Calculated properties

With SOGGA, we obtain for C<sub>16</sub>H<sub>12</sub>N<sub>8</sub>Te<sub>2</sub> (space group P-1) (remark: doubtful) an electron effective mass of 5.25 mₑ.
With optB86b-vdW, we obtain for B-V2O5 (space group C2/c) a computed minimum direct band gap of 1.420 eV. When V2O5 (Pmmn) is measured, the smallest direct gap is 2.3 eV (powder, diffuse reflectance).
Calculations on Ta4TiPt3 (space group Cmmm) with GGA-PBEsol yield a formation enthalpy of -0.52 eV/atom.
With r²SCAN, we obtain for ZrMnRhGe (space group F-43m) (on the lattice of TiMnRhGe) a modulus of rigidity (Hill average) of 129.1 GPa, a VRH-averaged elastic modulus E of 340.8 GPa, an elastic stiffness constant C<sub>11</sub> of 489.4 GPa, an elastic stiffness constant C<sub>12</sub> of 228.7 GPa and an elastic stiffness constant C<sub>44</sub> of 128.2 GPa.
Calculations on wurtzite BP (space group P63mc) (+2.25% shear strain between [1-100] and [11-20]) with HSE06 yield a computed minimum direct band gap of 3.359 eV, a directional harmonic mean hole mass ⟨1/m<sub>h</sub>*⟩⁻¹ of 0.340 mₑ, a strain energy E<sub>s</sub> of 3.415 meV atom⁻¹ and a shearing stress of 4.219 GPa. As measured, BP (F-43m) has a smallest direct gap of 4.25 eV (film, photo- and electroreflectance).
With GGA-PBEsol, we obtain for Ti<sub>2</sub>NbSb (space group P4/mmm) a N(E) within ~0.2 eV of E<sub>F</sub> of 0.800 states/eV per atom and a mean magnitude of the group velocity on the Fermi surface of 3.111 10⁵ m/s.
Calculations on Nb<sub>2</sub>CoSb (space group P2<sub>1</sub>/m) with optPBE-vdW yield a formation enthalpy of -0.09 eV/atom.
Calculations on HfNi<sub>3</sub>Si<sub>4</sub> (space group Pm) with r²SCAN yield an a-axis lattice constant of 4.962 Å, a cell length b of 3.483 Å, a lattice parameter c of 6.492 Å, a calculated density of 7.146 g/cm^3, a mean NN distance of 2.339 Å and a lattice angle β of the conventional cell of 104.8 degrees.